DFT results

With PBE, we obtain for Co11Dy3B4 in P6/mmm a formation energy of -0.37 eV/atom.
Calculations on CrBaF4 in Fddd with r²SCAN+U yield a formation energy of -3.42 eV/atom.
Calculations on RbAgCdSe2 in I-4m2 with r²SCAN+rVV10 yield a formation energy of -0.81 eV/atom.
Calculations on ZnLiHB2O5 in P1 with HSE06 yield a formation energy of -2.08 eV/atom.
Calculations on OsCr2N4 in Fd-3m with r2SCAN yield a formation energy of -0.18 eV/atom.
Calculations on Ni3Bi2S2 in I213 with r2SCAN yield a formation energy of -0.32 eV/atom.
Calculations on WTa2Te in P4/nmm with PBE yield a formation energy of -0.12 eV/atom.
Calculations on Ga4FeN5 in C2 with r²SCAN+rVV10 yield a formation energy of -0.57 eV/atom.
With HSE06, we obtain for Ni7O8 in Fm-3m a formation energy of -1.37 eV/atom.
Experimentally, FeKO2 (Pbca) has a formation enthalpy of -691 kJ/mol (298 K, thermochemical tables). With r²SCAN+U+rVV10, we obtain for FeKO2 in Pna21 a formation energy of -1.79 eV/atom.
With r2SCAN, we obtain for SnAuLa in P-6m2 a formation energy of -0.91 eV/atom.
Calculations on Cr2O7As in P1 with r²SCAN+U yield a formation energy of -1.69 eV/atom.